First-principles data

Task: estimate the PBEsol result for PbZrO3 (lead zirconium oxide) (#11) (uniaxially strained by +2.4% along [010]).
Answer: atomic volume 13.9 Å³/atom
In the lab, unstrained PbZrO3 (Pbam) shows a volume of 14.27 Å³/atom (100 K, diffraction).

Q: What does HSE06 give for MnCr2SiSe6 (#146) (biaxially strained by +2% in the (0001) plane)?
A: The atomic volume is 21.0 Å³/atom.

Task: estimate the rigid-ion Morse (force field) result for CaNiO2 (#123) (at 8 GPa) (remark: doubtful: it relaxed to a cell whose proportions differ from the given one's by over 8%).
Answer: atomic volume 11.4 Å³/atom

Q: What does PET-OMat-S (machine-learned potential) give for Ni3GeS4 (#42)?
A: The atomic volume is 17.1 Å³/atom.

Task: estimate the rVV10 result for C10H10Cl4N2Pt (#12) (at 3 GPa).
Answer: atomic volume 10.4 Å³/atom
Experiment gives C10H10Cl4N2Pt (C2/m) at ambient pressure a volume of 11.74 Å³/atom (173 K, diffraction).

Q: What does SevenNet-0 (machine-learned potential) give for GeSi10C5 (P3m1) (at 4 GPa)?
A: The atomic volume is 12.7 Å³/atom.

Q: What does r2SCAN give for AgCdInSe3 (#9)?
A: The atomic volume is 28.4 Å³/atom.

Q: What does r2SCAN+rVV10 give for GeAs2Te4 (#166)?
A: The atomic volume is 27.8 Å³/atom.

Q: What does LDA give for TiO2 (titania) (#227)?
A: The atomic volume is 23.8 Å³/atom.
In the lab, TiO2 (P42/mnm) shows a volume of 10.41 Å³/atom (diffraction).

Q: What does rev-vdW-DF2 give for Zr3Ti3Ta2N2 (Fmmm)?
A: The atomic volume is 16.1 Å³/atom.

Task: estimate the rigid-ion Morse (force field) result for Ca2Ti2SnO8 (C2/m) (+3% uniaxial strain along [001]).
Answer: atomic volume 13.3 Å³/atom

Q: What does PET-OMat-S (machine-learned potential) give for AlNb4Mo5 (#123)?
A: The atomic volume is 16.7 Å³/atom.

Task: estimate the PET-OMAD-S (machine-learned potential) result for TiNbGa2As2 (#99).
Answer: atomic volume 16.5 Å³/atom

Q: What does r2SCAN give for Ba4Se3 (R-3m)?
A: The atomic volume is 42.1 Å³/atom.

Q: What does PBEsol give for β-MoNi4 (uniaxially strained by -0.75% along [110])?
A: The atomic volume is 11.2 Å³/atom.
Experimentally, unstrained MoNi4 (I4/m) has a volume of 11.66 Å³/atom (diffraction).

Q: What does r2SCAN-L give for ordered Si0.5Ge0.5 (#115) (biaxially strained by +0.5% in the (100) plane)?
A: The atomic volume is 21.5 Å³/atom.

Task: estimate the HSE06 result for RbCaSbBr6 (#162).
Answer: atomic volume 39.9 Å³/atom

Task: estimate the PBEsol result for IrMoO5 (Pmma).
Answer: atomic volume 11.3 Å³/atom

Task: estimate the PBEsol result for YNiAg (#51).
Answer: atomic volume 19.2 Å³/atom

Task: estimate the PBEsol result for MgZn2HgSe4 (#42).
Answer: atomic volume 24.8 Å³/atom

Task: estimate the Stillinger-Weber (force field) result for ordered Cd0.5Zn0.5S (#156) (biaxially strained by -2% in the (0001) plane).
Answer: atomic volume 21.6 Å³/atom

Q: What does PBEsol give for Pd8Al (#139)?
A: The atomic volume is 14.4 Å³/atom.

Q: What does PET-OMat-S (machine-learned potential) give for Pd3InSn2 (#187) (at 1 GPa)?
A: The atomic volume is 20.8 Å³/atom.

Q: What does PBEsol give for LaRu2GeSi (I4mm) (+1.5% biaxial strain in the (001) plane)?
A: The atomic volume is 18.2 Å³/atom.